MACE-MPA-0 (machine-learned potential) run on BiNaSe2 in R-3m, no. 166 (remark: without LO-TO splitting) finished: highest optical phonon frequency at Γ = 182 1/cm
r2SCAN run on CdBa2TeO6 in R-3, no. 148, +3.6% biaxial strain in the (0001) plane (remark: without LO-TO splitting) finished: highest optical phonon frequency at Γ = 674 1/cm [measured: unstrained CdBa2TeO6 (Fm-3m): highest zone-centre phonon 745 cm⁻¹ (powder, Raman)]
HSE06 run on Ac4N2Se3 in C2/m, no. 12 (remark: doubtful: it relaxed to a cell whose proportions differ from the given one's by over 8%; without LO-TO splitting) finished: highest optical phonon frequency at Γ = 535 1/cm
PET-OMAD-S (machine-learned potential) run on Al2GaInP4 in P-42m, no. 111, +1.6% uniaxial strain along [001] (remark: without LO-TO splitting) finished: highest optical phonon frequency at Γ = 412 1/cm
HSE06 run on InPd4Lu in F-43m, no. 216, on the lattice of LuCu4In (remark: without LO-TO splitting) finished: highest optical phonon frequency at Γ = 385 1/cm
PBEsol run on ScGdO2 in R-3m, no. 166, at 4 GPa (remark: without LO-TO splitting) finished: highest optical phonon frequency at Γ = 641 1/cm
MACE-MPA-0 (machine-learned potential) run on SnSi4O9 in C2 (remark: without LO-TO splitting) finished: highest optical phonon frequency at Γ = 1043 1/cm
PBEsol run on NiTi2 in I4/mmm, no. 139, on the lattice of Ti2Pd (remark: without LO-TO splitting) finished: highest optical phonon frequency at Γ = 283 1/cm
r2SCAN run on RuWO5 in I4mm (remark: doubtful; without LO-TO splitting) finished: highest optical phonon frequency at Γ = 986 1/cm
HSE06 run on CdRhMg4 in P4/mmm, no. 123 (remark: without LO-TO splitting) finished: highest optical phonon frequency at Γ = 345 1/cm
PBEsol run on TaTi3Mo4 in Pmmm (remark: without LO-TO splitting) finished: highest optical phonon frequency at Γ = 257 1/cm
MACE-MPA-0 (machine-learned potential) run on MgScRuCu in F-43m (remark: without LO-TO splitting) finished: highest optical phonon frequency at Γ = 270 1/cm
r2SCAN run on Al2In3P2Sb3 in R3m, no. 160 (remark: without LO-TO splitting) finished: highest optical phonon frequency at Γ = 416 1/cm
optB88-vdW run on Cd3PbS3Te in P3m1 (remark: without LO-TO splitting) finished: highest optical phonon frequency at Γ = 274 1/cm
HSE06 run on Pb2SnCGe2 in I-4m2, no. 119 (remark: without LO-TO splitting) finished: highest optical phonon frequency at Γ = 434 1/cm
r2SCAN run on Ag2Al in Cmc21 (remark: without LO-TO splitting) finished: highest optical phonon frequency at Γ = 266 1/cm